the study of doping limits (r2SCAN, against HSE06's band edges) predicts that Cu$_2$CdGeTeS$_3$ (Cm) has an upper limit of the Fermi level under n-type doping, measured down from the CBM of 0.45 eV and a p-type doping limit above the VBM of 0.14 eV.
r2SCAN+U predicts that a neutral Mo monovacancy (VMo) in Er$_8$WMo$_7$O$_{24}$ (P1) (Mo-rich conditions) has a formation energy E$_f$ of 0.14 eV.
r2SCAN+rVV10 predicts that CaPd3O7 (R-3) has an area-averaged γ of the equilibrium crystal shape (ECS) of 0.93 J m-2, a relative area of the most exposed facet family in the Wulff construction of 58 %, a flatness of the Wulff polyhedron of 3.32, an elongation of the Wulff shape of 1, an equilibrium crystal shape (ECS) sphericity Ψ of 0.74 and a formation energy of a 5-nanometer particle of -0.890 eV per atom.
DFT-HSE06 gives caesium silver antimony bromide double perovskite (Fm$\bar{3}$m) a computed bandgap energy of 1.48 eV. Measurements on it find a band gap of 1.64 eV (double perovskite, indirect).
r2SCAN+rVV10 gives the (001) surface plane of MgZnHfS$_4$ (P4$_1$22) a γ$_{surf}$ of 0.74 J m-2.
DFT-r2SCAN predicts that the (11$\bar{2}$6) surface plane of MgZnSi$_2$O$_6$ (R3) (remark: may be polar) has a γ$_{surf}$ of 1.16 J m-2.
DFT-r2SCAN predicts that the (110) surface plane of Al$_3$Si (Pm$\bar{3}$m) has a γ$_{surf}$ of 0.77 J m-2.
DFT-HSE06 gives RbB$_5$C$_7$N$_4$ (P3m1) a computed bandgap energy of 0.60 eV.
DFT-r2SCAN gives the (100) surface plane of PdSbO$_4$ (I4$_1$md) a γ$_{surf}$ of 0.86 J m-2.
r2SCAN+rVV10 predicts that RbKNa$_2$Bi$_2$Si$_2$O$_7$(CO$_3$)$_2$ (P1) has a density ρ of 4.76 g/cm³, an energy above the convex hull of competing phases of 39 meV per atom and a cohesive energy per atom of 5.17 eV per atom.
r2SCAN+rVV10 predicts that the (001) surface plane of Bi$_4$TeSe$_5$ (P2/m) has a γ$_{surf}$ of 0.15 J m-2.
r2SCAN+rVV10 gives the (131) facet of AgCs₂AsTe₄ (Fddd, orthorhombic) a γ$_{surf}$ of 0.25 J m-2.
DFT-HSE06 gives RbYThTiO$_6$ (P4/nmm) a computed smallest direct band-gap energy E$_g$,dir of 3.52 eV.
DFT-r2SCAN predicts that EuPd$_3$O$_4$ (Pm$\bar{3}$n) (remark: the magnetic order is undecided) has a largest local moment of 6.38 μ_B, a magnetization of 0.76 T, a spin polarization ratio at the Fermi energy (absolute value) of 62 % and a min(E$_{non}$-FM) − E$_{FM}$ of 5 meV per magnetic atom.
DFT-r2SCAN gives Y$_7$V$_8$O$_{24}$ (P1) a ΔE$_f$ of -3.24 eV per atom.
DFT-HSE06 gives Ga7Ti8IrO28 (P1) a ΔE$_f$ of -2.45 eV per atom.
r2SCAN+rVV10, with faces that a learned potential relaxed and DFT didn't gives Cs$_3$Ga$_{13}$As$_{10}$ (R$\bar{3}$) a 5 nm particle formation energy from slabs optimized with a machine learning potential rather than DFT of -0.295 eV per atom.
DFT-r2SCAN gives Li$_2$Mg$_{11}$Cd$_4$Ge$_2$Te$_{18}$ (C222) a ΔE$_f$ of -0.80 eV per atom.
DFT-r2SCAN gives the (110) surface plane of ScMnCo$_2$ (Fm$\bar{3}$m) a work function φ of 4.11 eV.
DFT-r2SCAN predicts that BiPd2Te2 (P63/mmc) has a K$_0$ of 39 GPa.
DFT-r2SCAN gives CsTi3O6 (Cm) a K$_0$ of 64 GPa.
DFT-r2SCAN predicts that ScZrRu$_4$Al$_4$ (Cmmm) has a density ρ of 7.17 g/cm³, an energy above the convex hull of competing phases of -9 meV per atom, a cohesive energy per atom of 5.68 eV per atom and an electronic DOS g(E$_F$) of 0.39 per eV per atom.
DFT-r2SCAN gives the (101) surface plane of Co$_6$O$_7$(OH)$_5$ (P2$_1$/m) (on: anion) an adsorption energy of atomic hydrogen on a surface anion of -1.41 eV.
DFT-r2SCAN predicts that strontium monoxide (SrO) (P6$_3$/mmc) has a V/N of 17.1 Å³/atom. Measurements on SrO (Fm-3m) find a volume of 17.19 Å³/atom (298 K, diffraction).
DFT-r2SCAN predicts that pyrochlore Pb$_2$Ir$_2$O$_7$ has a ΔE$_f$ of -1.10 eV per atom.
HSE06+D3 gives 15R-zinc monosulfide a ΔE$_f$ of -0.96 eV per atom. When ZnS (phase not stated) is measured, the formation enthalpy is -206 kJ/mol (298 K).
a learned potential, on slabs that it relaxed and DFT didn't predicts that Sc5SbSe5 (C2/m) has a Wulff-averaged surface energy from slabs optimized by a machine learning interatomic potential without DFT relaxation of 0.65 J m-2, an area fraction of the dominant facet family in the Wulff shape (MLIP-relaxed slabs, no DFT relaxation) of 36 %, an equilibrium morphology flatness from MLFF-optimised slabs without DFT re-optimisation of 1.14, an elongation of the Wulff polyhedron based on surface slabs relaxed by a machine-learned force field instead of DFT of 1.03 and a Wulff shape sphericity (MLIP-relaxed slabs, no DFT relaxation) of 0.81.
DD-r2SCANH gives Dy$_2$O$_2$(CN$_2$) (P$\bar{3}$m1) (remark: 4f levels left out) a DD-r²SCANH E$_g$(min. direct) − E$_g$(fundamental) of 0.00 eV.
r2SCAN+D4 predicts that the (10-11) surface of 1T-SiTe2 (P-3m1) has a work function φ of 5.29 eV.
r2SCAN+rVV10 predicts that ZrMoCo$_2$Si$_2$ (Pmn2$_1$) has a magnetic moment of 0.00 Bohr magnetons per atom.
r2SCAN+rVV10 predicts that Zn2SnGeN4 (Pna21) has a density ρ of 6.40 g/cm³ and a cohesive energy per atom of 4.02 eV per atom.
DFT-r2SCAN predicts that the (110) surface of W7Mo (Im-3m) (remark: on the W3Mo side of (110), with the saddle 0.22 eV below the gas) has a H$_2$O dissociation barrier starting from the gas-phase molecule at the r2SCAN level of 0.00 eV.